Formula & Space group & System & Method & Result & lab value \\
\hline
titanium copper hydride Ti$_2$CuH$_2$ & No. 139 & - & rev-vdW-DF2 & volume 10.0 Å³ per atom & - \\
LaRu2Ga2 & I4/mmm & - & r²SCAN & excess of the states just below the Fermi level over those just above 35 %; density of states on the side that has fewer 0.47 per eV per atom & - \\
Mg$_2$PO$_4$Cl & No. 33 & - & r²SCAN & volume 13.1 Å³ per atom & - \\
lithium manganese zinc carbide LiMn$_6$ZnC$_2$ & No. 44 & - & r²SCAN & volume 12.8 Å³ per atom & - \\
Hg$_3$ICl & No. 107 & - & rev-vdW-DF2 & net moment 0.00 μB per atom & - \\
RuCl2F2 & P21/c & - & r²SCAN+rVV10 & spin polarisation of a current along its best direction 0.0 %; largest altermagnetic splitting 0.00 eV; mean altermagnetic splitting 0.000 eV; lead of the best altermagnetic order over the best other -8.0 meV per magnetic atom & - \\
FeAlO3 & R3c & - & r²SCAN & volume 9.2 Å³ per atom & FeAlO3 (Pna21): volume 9.85 Å³/atom (298 K, diffraction) \\
Nowotny–Juza ZnLiAs & - & - & HSE & computed least direct gap 1.66 eV; computed band gap with spin-orbit coupling 1.54 eV & band gap 1.5 eV (direct), band gap 1.51 eV \\
radium actinium niobium oxide Ra$_2$AcNbO$_6$ & No. 12 & - & HSE06 with spin-orbit coupling & computed band gap 4.38 eV & - \\
Mn$_2$BaSbO$_6$ & No. 1 & - & r²SCAN & energy of formation -2.05 eV per atom & - \\
silver bismuth telluride AgBiTe$_2$ & No. 166 & - & HSE06 with spin-orbit coupling & band gap with spin-orbit coupling in HSE06 0.15 eV; spin splitting at the valence edge in HSE06 0.000 meV; Rashba coefficient of the valence edge in HSE06 0.00 eV Å; spin splitting at the conduction edge in HSE06 0.000 meV; Rashba coefficient of the conduction edge in HSE06 0.00 eV Å; valley splitting of the valence edge in HSE06 0.000 meV & AgBiTe2 (rocksalt (B1), Fm-3m): band gap 0.3 eV \\
manganese tantalum fluoride MnTaF$_7$ & No. 74 & - & r²SCAN+U & net moment 0.00 μB per atom & - \\
Cs2K4AsP & P4/mmm & - & r²SCAN+rVV10 & volume 33.4 Å³ per atom & - \\
intermetallic NaLuSn & No. 62 & - & r²SCAN & net moment 0.00 μB per atom & - \\
LiNbO3-type TiMnO$_3$ & - & - & r²SCAN+U & largest atomic moment 4.16 μB; magnetisation 0.00 T; lead of parallel spins over the best other order -21.7 meV per magnetic atom & ordered moment 3.9 μB (for Mn, at 2 K, by neutron diffraction) \\
cesium sodium lanthanum phosphide Cs$_2$NaLaP$_2$ & No. 137 & - & r²SCAN & volume 34.7 Å³ per atom & - \\
intermetallic Mn$_5$FeGa$_2$ & No. 115 & - & r²SCAN+rVV10 & largest atomic moment 3.61 μB; magnetisation 0.33 T; size of the spin polarisation at Fermi level 61 %; lead of parallel spins over the best other order -108.8 meV per magnetic atom & - \\
Cr$_2$AsP$_3$ & No. 6 & - & HSE & computed least direct gap 0.54 eV & - \\
Tl2PtI2Cl4 & I4/mmm & - & HSE & computed band gap 1.23 eV & - \\
calcium chromium niobium oxide Ca$_2$CrNbO$_6$ & No. 14 & - & r²SCAN+U & density 4.65 g/cm³; energy above competing phases -26 meV/atom & - \\
Ag2CaZrO4 & C2/m & - & GGA-PBE & net moment 0.00 μB per atom & - \\
GaTi$_2$C MAX phase & - & compare: mixture & GGA-PBEsol & volume in PBEsol 13.34 Å³ per atom; formation energy in PBEsol -0.825 eV per atom & - \\
K2OsF6 & P-3m1 & - & r²SCAN+rVV10 & energy of formation -2.54 eV per atom & - \\
rubidium sulfide Rb$_2$S$_3$ & No. 36 & - & G₀W₀@r²SCAN & computed excess of the least direct gap over the band gap by G0W0, before the exciton 0.05 eV & - \\